crystal & symmetry & system & method & remark & result & experimental value \\
\hline
monoclinic ordered Ge0.75Si0.25 & C2/m, no. 12 & [100] axis strained uniaxially by +1% & DFT (PBEsol) & - & cell volume per atom 22.3 Å3/atom & - \\
Sc2Ni2Ge3 & Cmcm & -0.5% biaxial strain in the (001) plane & r2SCAN meta-GGA & - & cell volume per atom 15.6 Å3/atom & - \\
monoclinic C5H4N2Se2 & P2_1/m, no. 11 & - & vdW-DF3-opt2 & - & cell volume per atom 11.6 Å3/atom & - \\
rhombohedral CaCdC2O6 & R-3, no. 148 & - & HSE06+BSE & - & binding energy of the lowest Q = 0 exciton 1.815 eV; photon energy of the first optically allowed exciton resonance 5.649 eV; E_onset (α = 10 μm⁻¹) 5.515 eV; reflectivity at 589 nm 7.982 %; refractive index at a wavelength of 589 nm 1.788 & - \\
orthorhombic MoP2 & Cmc2_1, no. 36 & at p = 9 GPa & HISS & - & computed bandgap 0.00 eV & MoP2 (orthorhombic Cmc21) at ambient pressure: band gap = 0 eV (metallic, no gap) \\
HfCoGe2 & P4/nmm & - & SevenNet-0 (machine-learned potential) & - & cell volume per atom 15.7 Å3/atom & - \\
monoclinic HfZrPtSe6 & Cm, no. 8 & - & r²SCAN+rVV10 & - & cell volume per atom 24.1 Å3/atom & - \\
hexagonal Co4InNi & P-6m2, no. 187 & - & HSE06 hybrid DFT & doubtful & E_form 0.03 eV/atom & - \\
monoclinic Ge2H2Cl4 & P2_1/c, no. 14 & - & PBE0-1/3 & - & computed bandgap 6.83 eV & - \\
cubic Sr3NiO & Pm-3m, no. 221 & - & DFT (PBEsol) & - & cell volume per atom 25.0 Å3/atom & - \\
triclinic C9H5F3MoO3 & P1, no. 1 & - & mTASK & - & computed bandgap 3.87 eV & - \\
tetragonal Ta3PdNi2 & P4/mmm, no. 123 & - & rVV10 & doubtful: it includes the strain energy of another functional's geometry & E_form -0.16 eV/atom & - \\
trigonal Sc6SeTe8 & P3m1, no. 156 & (0001)-plane biaxial strain: +2% & rev-vdW-DF2 & - & energy relative to the unstrained structure 5.842 meV atom⁻¹; ⟨σ_∥⟩ (tension positive) 1.621 GPa & - \\
triclinic C4H8N10O8 & P-1, no. 2 & (001)-plane biaxial strain: -3% & r2SCAN meta-GGA & doubtful & m_e* 4.94 m0 & - \\
hexagonal ReSeTe & P6_3mc, no. 186 & - & DFT-LDA & - & computed bandgap 0.00 eV & - \\
hexagonal Nb4Au3 & P6/mmm, no. 191 & - & r²SCAN+D3(BJ)-ATM & - & cell volume per atom 17.7 Å3/atom & - \\
cubic Sc2Ru6C & Fm-3m, no. 225 & - & DFT (PBEsol) & - & cell volume per atom 13.7 Å3/atom & - \\
monoclinic C6H15N3O7 & P2_1, no. 4 & at p = 0.5 GPa & rVV10 & - & distance from O to its farthest first-shell neighbor 1.396 Å; ΔV/V_0 -2.439 % & - \\
trigonal Ta2Os & P-3m1, no. 164 & - & MACE-MPA-0 (machine-learned potential) & without LO-TO splitting & ω_max(Γ) 157 cm^-1 & - \\
monoclinic GaCl2 & Cm, no. 8 & - & mTASK & - & computed bandgap 5.18 eV & - \\
KTlI2 & R-3m & at 8 GPa & N12 & - & m_e* 0.73 m0 & - \\
VFeCoSi & P4222 & - & PET-OMat-S (machine-learned potential) & - & E_form -0.36 eV/atom & - \\
rhombohedral Ba2LuBiO6 & R-3, no. 148 & - & HSE06 hybrid DFT & - & computed minimum direct band gap 3.700 eV & - \\
monoclinic GaAl4B3Sb8 & Cm, no. 8 & - & DFT-LDA & doubtful: it includes the strain energy of another functional's geometry & E_form 0.21 eV/atom & - \\
ZrAs2O6F2 & P-3m1 & +1.2% uniaxial strain along [0001] & SevenNet-0+D3(BJ) (machine-learned potential) & - & energy relative to the unstrained structure 0.121 meV atom⁻¹; uniaxial tensile stress (negative in compression) 0.203 GPa & - \\
cubic Ba6ZrO8 & Fm-3m, no. 225 & - & r2SCAN meta-GGA & - & computed bandgap 3.03 eV & - \\
rhombohedral SrNiBr6 & R-3, no. 148 & - & PET-OMAD-S (machine-learned potential) & - & c11 38.65 GPa; c12 26.94 GPa; c13 24.01 GPa; c33 46.08 GPa; c44 10.23 GPa & - \\
orthorhombic Sr3C & Cmme, no. 67 & - & HSE06 hybrid DFT & - & computed bandgap 0.00 eV & - \\
Ge2HgS2Te & P-3m1 & at 4.5 GPa & LDA (VWN) & - & DOS near E_F (about ±0.2 eV) 0.215 states/eV per atom & - \\
rhombohedral LiLa2FeO6 & R-3, no. 148 & - & mBJ & not the ground state & largest single-site spin moment (m_max) 2.404 μB & - \\
orthorhombic Sc2VAsO8 & Amm2, no. 38 & - & DFT (PBEsol) & - & E_onset (α = 10 μm⁻¹) 3.704 eV; reflectivity at 589 nm 14.87 %; refractive index at a wavelength of 589 nm 2.255; optical extinction coefficient at a wavelength of 589 nm 0.000; refractive index at a wavelength of 193 nm 2.110; optical extinction coefficient at a wavelength of 193 nm 1.200 & - \\
rhombohedral ScGa2BN4 & R3m, no. 160 & - & rev-vdW-DF2 & - & m_e* 0.26 m0 & - \\